Simulation summary

Pu$_2$O$_3$ (plutonium sesquioxide) (P$\bar{3}$m1); HSE06; largest local spin magnetic moment μ$_{spin}$ 4.241 μ_B [observed: ordered moment = 0.6 μB (powder, for Pu, neutron diffraction below the Neel temperature of 19 K)]
intermetallic MnGaAl$_3$ (Imma); PET-OMat-S (machine-learned potential) (remark: without LO-TO splitting); ω$_{max}$(Γ) 523 cm^-1
Sr$_2$TeSe$_2$ (I4/mmm), P = 3 GPa; AM05; directionally averaged hole effective mass (harmonic mean) 0.463 m_e
MnPdP (manganese palladium phosphide) (Pmmn), up-down-up-down spin configuration; LDA; largest local spin magnetic moment μ$_{spin}$ 0.013 μ_B
WAlS4 (Cmmm); PET-MAD-S 1.6 (machine-learned potential); V/N 19 Å3/atom
Sn (P6/mmm); r²SCAN; cell length a 3.227 Å; c lattice constant 3.045 Å; density 7.177 g/cm³; nearest-neighbor distance averaged over all atoms 3.045 Å [observed: Sn (phase not stated): density = 7.3 g/cm³ (293 K, higher of two allotrope values)]
intermetallic MoWCoAl$_6$ (P2); vdW-DF-cx; density of states N(E) averaged over approximately E$_F$ ± 0.2 eV 0.526 states/eV per atom
KRuAlH6 (P312); LDA; conduction-band effective mass 0.89 m_e